## Li3TaS4 in Pmn21
DFT-r2SCAN results
clamped-ion permittivity ε∞ computed with the r2SCAN functional: 4.08

## Li5BiS4 in R-3m
DFT-r2SCAN results
cell volume per atom: 18.5 Å3/atom

## YInSe2 in Amm2
HSEsol results
computed minimum direct energy gap: 0.36 eV
ρ_calc: 6.44 g cm⁻³

## LaNbSe2Br5 in F222
r²SCAN+D4 results
magnetization M: 0.00 μB per atom

## BaIr2Si2 in I4/mmm
DFT-r2SCAN results
ρ_calc: 9.35 g cm⁻³
energy above the convex hull of competing phases: 57 meV per atom
atomisation energy per atom: 6.03 eV/atom
electronic density of states at the Fermi level N(EF): 0.20 per eV per atom

## Rb2NiMnBr6 in Fm-3m, compare: mixture
DFT (LDA) results
V_LDA: 25.25 Å3/atom
LDA-calculated formation enthalpy ΔHf at 0 K: -0.981 eV/atom
LDA max. site moment: 3.82 Bohr magnetons

## Na3FeO4 (sodium ferrate(V)) in P2/c
r²SCAN+U results
ρ_calc: 3.57 g cm⁻³

## MnCrO3 in Ibca
r²SCAN+U results
cell volume per atom: 10.3 Å3/atom

## ZrTi2Ru in P4/nmm
DFT-PBEsol results
ρ_calc: 7.18 g cm⁻³
electronic density of states at the Fermi level N(EF): 0.90 per eV per atom

## matteuccite (NaHSO4·H2O)
DFT-r2SCAN results
E_form: -1.44 eV/atom
measured: formation enthalpy = -1421.7 kJ/mol for NaHSO4(H2O) (298.15 K)

## Ho6RuAu2 in P-62m
DFT-r2SCAN results
ρ_calc: 11.00 g cm⁻³
energy above the convex hull of competing phases: 41 meV per atom
electronic density of states at the Fermi level N(EF): 1.05 per eV per atom

## Cu3ScSe3 in C2/m, no spin
DFT-r2SCAN results
computed minimum direct energy gap: 1.04 eV

## MgBe2O3 in Cmc21
DFT-r2SCAN results
ρ_calc: 3.06 g cm⁻³
energy above the convex hull of competing phases: 56 meV per atom
atomisation energy per atom: 5.89 eV/atom

## Si (silicon) in C2/m
DFT-r2SCAN results
computed minimum direct energy gap: 0.87 eV
measured: Si (phase not stated): smallest direct gap = 3.4 eV (4.2 K, at the Γ point)

## hexagonal cobalt monosulfide
DFT-PBE results
cell volume per atom: 12.4 Å3/atom
measured: volume = 12.66 Å³/atom (diffraction)

## C14 MgZn2
DFT-PBE results
magnetization M: 0.00 μB per atom

## ZrNi3 in R-3m
DFT-PBE results
magnetization M: 0.00 μB per atom

## PbCu2SiS4 in Ama2
DFT-r2SCAN results
cell volume per atom: 20.1 Å3/atom

## Nb2F9 in C2
DFT-r2SCAN results
cell volume per atom: 16.1 Å3/atom

## sudburyite (palladium antimonide)
DFT-PBE results
magnetization M: 0.00 μB per atom

## Sr2TiRuO6 in P4/mbm
a test of r²SCAN's magnetic order (no splitting calculated) results
average altermagnetic spin splitting (HSE06): 0.000 eV

## CsVO2S in Pbcm
DFT-PBE results
magnetization M: 0.00 μB per atom

## GaCrO3 in C2/m
r²SCAN+U results
E_form: -2.28 eV/atom

## Cs2CrO3 in Cmcm
r²SCAN+U results
computed band gap: 1.52 eV

## AgYS2 in R-3m, no spin
r²SCAN+rVV10 results
ρ_calc: 5.13 g cm⁻³
atomisation energy per atom: 4.96 eV/atom

## MnO (manganese monoxide) in P42/mnm
DFT-r2SCAN results
cell volume per atom: 13.6 Å3/atom
measured: MnO (Fm-3m): volume = 10.97 Å³/atom (diffraction)

## K7Ni4S2Cl6 in Cmmm
DFT-r2SCAN results
remark: the magnetic order is undecided
magnetization M: 0.11 μB per atom

## titanite-type MnSi2O5, start: r²SCAN
G0W0@r²SCAN results
r2SCAN+G0W0 band gap: 6.56 eV
smallest direct QP gap between same-spin bands from single-shot GW on r2SCAN: 6.61 eV
energy separation between spin-up and spin-down conduction band edges from one-shot GW on r2SCAN: 0.00 eV
exchange splitting of the valence band maximum from G₀W₀ on top of r²SCAN: 0.00 eV

## K5Fe3Cl12 in Fmm2
r²SCAN+U+rVV10 results
E_form: -1.70 eV/atom

## Cs4Th3O8 in R-3m
DFT-PBE results
E_form: -2.58 eV/atom

## Zr2V2MnAl in Cmcm
DFT-r2SCAN results
E_form: -0.23 eV/atom

## KLuTi2O6 in R-3
r²SCAN+U results
magnetization M: 0.00 μB per atom